| formula | space group | system | theory | remark | result | observed |
|---|---|---|---|---|---|---|
| orthorhombic MoTaCr2C4 | Pmm2, No. 25 | uniaxial strain ∥ [010]: +0.75% | r²SCAN | - | mean density of states in a window of roughly ±0.2 eV centred on EF 0.477 states/eV per atom; energy relative to the unstrained structure 1.150 meV/atom; uniaxial stress (+ tensile, − compressive) 5.359 GPa | - |
| BaPdS2 | Cmcm | -1% biaxial strain in the (001) plane | rSCAN | - | calculated direct gap Eg,dir 0.636 eV | - |
| demicheleite-(Br) (BiSBr) | - | +3.6% (010) biaxial strain | r2SCAN+D3(BJ) | - | mean atomic volume 29 Å³/atom | unstrained BiSBr (Pnma): volume 26.00 Å³/atom (diffraction) |
| Mg2HfTiIr2Zn2 | P-4m2 | - | SevenNet-0 (machine-learned potential) | - | lowest zone-center optical phonon frequency (negative if imaginary) -39.98 cm⁻¹ | - |
| orthorhombic CO2 | Pbcn, No. 60 | -0.75% (100) biaxial strain | LDA | - | calculated electronic band gap 6.3 eV | - |
| orthorhombic CrAlZr6O2 | Amm2, No. 38 | external pressure of 8 GPa | r²SCAN | - | calculated electronic band gap 0.0 eV | - |
| tetragonal Zr2Ba2N5 | P4/mmm, No. 123 | - | LDA | doubtful: it includes the strain energy of another functional's geometry | formation energy from the elements -1.1 eV atom⁻¹ | - |
| K4Au2PBi | Amm2 | +1% uniaxial strain along [100] | PBEsol | - | mean atomic volume 31 Å³/atom | - |
| tetragonal AlCo2Fe | P4/mmm, No. 123 | - | PBEsol | - | net spin moment 1.2 μ_B/atom | AlCo2Fe (L2_1, Fm-3m): saturation moment per atom 1.32 μB (4 K) |
| triclinic C4H5BrClN3 | P-1, No. 2 | external pressure of 0.5 GPa | HSE06+D3(BJ) | - | calculated direct gap Eg,dir 3.403 eV | - |
| C8H10N2 | P21/c | at 2 GPa | rVV10 | - | calculated direct gap Eg,dir 5.664 eV | - |
| monoclinic ZnAgSbSe2 | P2_1/m, No. 11 | - | HSE06 | - | calculated electronic band gap 0.2 eV | - |
| orthorhombic Cu2SrO3 | Cmmm, No. 65 | uniaxial strain ∥ [001]: +3% | PBEsol | - | mean atomic volume 13 Å³/atom | - |
| orthorhombic Pd5Re | Cmmm, No. 65 | +2.4% (001) biaxial strain | PBEsol | - | calculated electronic band gap 0.0 eV | - |
| cubic CoRhMnGe | F-43m, No. 216 | uniaxial strain ∥ [111]: -1% | AM05 | - | mean density of states in a window of roughly ±0.2 eV centred on EF 0.310 states/eV per atom; avg. Fermi velocity vF 5.363 10⁵ m/s; DOS spin polarization near EF 69.69 %; largest single-site spin moment (m_max) 3.243 μB | - |
| tetragonal CuAgPS4 | I-4, No. 82 | - | r²SCAN | - | lattice constant a 5.921 angstrom; c-axis lattice parameter 8.607 angstrom; ρ_calc 3.639 g/cm3; nearest-neighbor distance averaged over all atoms 2.145 angstrom; minimum first-shell distance around P 2.045 angstrom; longest P–neighbour distance in the first coordination sphere 2.045 angstrom | - |